Computed values

compound  space group  case  theory  result  experiment
CaLa2Se4  Fd-3m  -  r2SCAN+rVV10  calculated E_gap 2.59 eV  -
SrZrSi2O7  P2_1/c  -  r2SCAN+rVV10  calculated E_gap 5.55 eV  -
CaRhGe  P4/nmm  spin-orbit: if heavy  r2SCAN with the coupling to phonons  Sommerfeld constant from r2SCAN with any spin-orbit coupling correction included 4.38 mJ/(mol K²)  -
ThTl3  Pm-3m  -  DFT (r2SCAN)  volume 27.7 Å³/atom  -
Tl2S  P31m  -  vdW-DF-cx  magnetic moment 0.00 μB/atom  -
LaPr3PdCu3  Pmm2  -  DFT (r2SCAN)  calculated density 7.24 g/cm³; energy relative to competing phases 18 meV atom⁻¹; DOS(EF) 0.80 per eV per atom  -
Cu2CdSnSeS3  Cm  -  r2SCAN+rVV10  volume 21.7 Å³/atom  -
Sc2TlP  R-3m  -  hybrid DFT (HSE06)  magnetic moment 0.00 μB/atom  -
CdIn2S4  Fd-3m  (1 0 0) facet  r2SCAN+rVV10  surface energy σ 0.68 J/m2  -
chalcopyrite BeSiAs2  I-42d  -  r2SCAN, without spin-orbit coupling, over all directions  electron band mass 0.34 m_0  -
Ba3V2O8  R-3m  -  DFT (r2SCAN)  total (electronic + ionic) dielectric constant 19.4  static permittivity = 15.6 (polycrystal, microwave dielectric measurement)
Sr2Zn5Si3  P4mm  -  DFT (r2SCAN)  magnetic moment 0.00 μB/atom  -